DFT results

When BN (F-43m) is measured, the C44 is 480 GPa.
Task: estimate the PBE0 result for c-BN.
Answer: C33 841 GPa, C44 482 GPa and C66 482 GPa

In the lab, Cs2AgBiCl6 (Fm-3m) shows a C44 of 8.55 GPa (single crystal, 293 K, Brillouin light scattering).
Q: What does BLYP give for Cs2AgBiCl6 double perovskite [Fm-3m]?
A: The C33 is 24.9 GPa, the C44 is 6.9 GPa and the C66 is 6.9 GPa.

In experiments on FeS2 (Pa-3), the C44 is 105.5 GPa (pyrite, single crystal, 298 K).
Q: What does DFT (r2SCAN) give for pyrite FeS2 [Pa-3]?
A: The C33 is 407 GPa, the C44 is 121 GPa and the C66 is 121 GPa.

Measurements on Ti5Si3 (P63/mcm) find a C33 of 268 GPa (hexagonal Ti5Si3, 298 K), a C44 of 93 GPa (hexagonal Ti5Si3, 298 K) and a C66 of 89.3 GPa (single crystal, rectangular parallelepiped resonance).
Q: What does B3LYP give for D88 Ti5Si3?
A: The C33 is 278 GPa, the C44 is 96.6 GPa and the C66 is 83.2 GPa.

Q: What does r2SCAN0 give for stibnite Sb2S3 [Pnma]?
A: The C33 is 31.5 GPa, the C44 is 27.0 GPa and the C66 is 6.6 GPa.

Task: estimate the B3LYP result for Ca4GdO(BO3)3 [Cm].
Answer: C33 163 GPa, C44 33.4 GPa and C66 53.2 GPa

Task: estimate the revPBE result for NaCrSi2O6 [C2/c].
Answer: C33 257 GPa, C44 65.0 GPa and C66 85.4 GPa

When BaTiO3 (Pm-3m) is measured, the C44 is 119 GPa (cubic).
Task: estimate the DFT (PBE) result for cubic perovskite BaTiO3.
Answer: C33 282 GPa, C44 119 GPa and C66 119 GPa

As measured, Tl (P63/mmc) has a C33 of 52.8 GPa (hexagonal, single crystal, 298 K, adiabatic), a C44 of 7.2 GPa (hexagonal, single crystal, 298 K) and a C66 of 2.7 GPa (hcp, 300 K).
Q: What does rVV10 give for Tl [P63/mmc]?
A: The C33 is 50.7 GPa, the C44 is 7.4 GPa and the C66 is 3.7 GPa.

Measurements on YAl3(BO3)4 (R32) find a C33 of 270.9 GPa (295 K, ultrasonic pulse-echo) and a C44 of 74.9 GPa (295 K, ultrasonic pulse-echo).
Task: estimate the optB86b-vdW result for huntite-type YAl3(BO3)4.
Answer: C33 258 GPa, C44 68.5 GPa and C66 87.2 GPa

Task: estimate the r2SCAN0 result for wolframite-type MgWO4 [P2/c].
Answer: C33 318 GPa, C44 82.7 GPa and C66 47.0 GPa

Q: What does revPBE give for α-B6O?
A: The C33 is 449 GPa, the C44 is 176 GPa and the C66 is 226 GPa.

Q: What does r2SCANh give for CaSnO3 [Pnma]?
A: The C33 is 276 GPa, the C44 is 84.3 GPa and the C66 is 103 GPa.

Experimentally, ThO2 (Fm-3m) has a C44 of 79 GPa (fluorite, single crystal, 298 K).
Task: estimate the r2SCAN+D4 result for ThO2 (thorium oxide) [Fm-3m].
Answer: C33 375 GPa, C44 77.7 GPa and C66 77.7 GPa

Experiment gives MgSiO3 (R-3) a C33 of 382 GPa (ilmenite, single crystal), a C44 of 106 GPa (ilmenite, single crystal) and a C66 of 152 GPa (ilmenite, single crystal).
Q: What does MS2 give for akimotoite (MgSiO3) [R-3]?
A: The C33 is 371 GPa, the C44 is 108 GPa and the C66 is 156 GPa.

Q: What does rVV10 give for hexagonal HoMnO3 [P63cm]?
A: The C33 is 316 GPa, the C44 is 90.9 GPa and the C66 is 55.6 GPa.

Q: What does HSEsol give for alpha-BeH2 [Ibam]?
A: The C33 is 97.4 GPa, the C44 is 33.3 GPa and the C66 is 26.3 GPa.

Task: estimate the vdW-DF-cx result for Ta2AlC MAX phase.
Answer: C33 339 GPa, C44 159 GPa and C66 116 GPa

Q: What does revPBE+D3 give for CdCr2Se4 spinel (remark: D3 may have made this false)?
A: The C33 is 94.0 GPa, the C44 is 32.7 GPa and the C66 is 32.7 GPa.

Task: estimate the rev-vdW-DF2 result for Li2GeO3 [Cmc21].
Answer: C33 131 GPa, C44 51.1 GPa and C66 36.3 GPa

Task: estimate the rVV10 result for NbRh3 intermetallic [Pm-3m].
Answer: C33 380 GPa, C44 174 GPa and C66 174 GPa

Experiment gives PtSb2 (Pa-3) a C44 of 59 GPa (pyrite, single crystal, 298 K, ultrasonic pulse-echo).
Q: What does rVV10 give for pyrite-type PtSb2 [Pa-3]?
A: The C33 is 191 GPa, the C44 is 39.5 GPa and the C66 is 39.5 GPa.

Experiment gives LiBr (Fm-3m) a C44 of 19.1 GPa (single crystal, 298 K).
Q: What does r2SCAN+rVV10 give for rock-salt LiBr [Fm-3m]?
A: The C33 is 53.8 GPa, the C44 is 22.1 GPa and the C66 is 22.1 GPa.

Q: What does rev-vdW-DF2 give for chalcopyrite CuAlS2 [I-42d]?
A: The C33 is 116 GPa, the C44 is 47.9 GPa and the C66 is 47.2 GPa.

Q: What does r2SCANh give for Be4B (beryllium boride) [P4/nmm]?
A: The C33 is 318 GPa, the C44 is 183 GPa and the C66 is 119 GPa.

When Mo (Im-3m) is measured, the C44 is 109 GPa (body-centered cubic, quoted earlier experiment).
Task: estimate the BLYP result for Mo.
Answer: C33 416 GPa, C44 82.1 GPa and C66 82.1 GPa

Task: estimate the B3LYP result for δ-AlO(OH) [Pmn21].
Answer: C33 274 GPa, C44 123 GPa and C66 117 GPa

As measured, Nb3Sn (Pm-3n) has a C44 of 40.8 GPa (300 K).
Task: estimate the BEEF-vdW result for A15 Nb3Sn [Pm-3n].
Answer: C33 219 GPa, C44 26.7 GPa and C66 26.7 GPa

Q: What does r2SCANh give for WB4 (tungsten boride) [P63/mmc]?
A: The C33 is 1044 GPa, the C44 is 182 GPa and the C66 is 234 GPa.

Experimentally, MnF2 (P42/mnm) has a C33 of 167.6 GPa (rutile, single crystal, resonance frequency), a C44 of 30.9 GPa (rutile, single crystal, resonance frequency) and a C66 of 74.42 GPa (single crystal, 200 K, ultrasonic velocity).
Task: estimate the PBE+D3 result for rutile-type MnF2 (remark: D3 may have made this false).
Answer: C33 154 GPa, C44 25.8 GPa and C66 66.1 GPa

Measurements on Be (P63/mmc) find a C33 of 340.4 GPa (hexagonal, single crystal, 225 K), a C44 of 162.5 GPa (hcp, single crystal, 298 K) and a C66 of 132.8 GPa.
Q: What does DFT (PBE) give for Be [P63/mmc]?
A: The C33 is 380 GPa, the C44 is 165 GPa and the C66 is 143 GPa.

Task: estimate the r2SCAN+D4 result for CeCoIn5 intermetallic [P4/mmm].
Answer: C33 132 GPa, C44 39.9 GPa and C66 45.5 GPa